Computed values

| Crystal | Symmetry | Case | Method | Remark | Volume per atom [Å^3/atom] | experiment |
|---|---|---|---|---|---|---|
| Ag2ZnGeSe4 | No. 31 | - | r²SCAN | - | 24.8 | - |
| cubic perovskite BaRuO3 | Pm-3m | - | MS-B86bl | - | 13.2 | BaRuO3 (R-3m): volume = 13.78 Å³/atom (diffraction) |
| chromium(II) selenide | No. 194 | - | GGA-PBEsol | - | 17.1 | volume = 17.69 Å³/atom (diffraction) |
| beta-tungsten(VI) oxide | No. 60 | - | HSE | - | 13.8 | WO3 (P21/c): volume = 13.22 Å³/atom (diffraction) |
| Ru3Ni5 | No. 65 | - | PET-OMat-S (machine-learned potential) | - | 12.0 | - |
| Ta12SnRh3 | Fm-3 | - | GGA-PBEsol | - | 17.1 | - |
| delta-TaN | Fm-3m | at 7.5 GPa | optB88-vdW | - | 10.6 | TaN (P6/mmm) at ambient pressure: volume = 11.31 Å³/atom (diffraction) |
| Cd2Al2Te4Se | No. 164 | - | PET-OMat-S+D3(BJ) (machine-learned potential) | - | 29.1 | - |
| FeCoPd4Mn10 | C2/m | - | GGA-PBEsol | doubtful | 12.0 | - |
| Ir3Pt2Al5 | No. 123 | +1% biaxial strain parallel to (001) | r²SCAN | - | 13.9 | - |
| Ti4AlGaC2 | No. 187 | - | LAK | - | 14.1 | - |
| K6Na6BiSb3 | No. 8 | - | r²SCAN | - | 36.0 | - |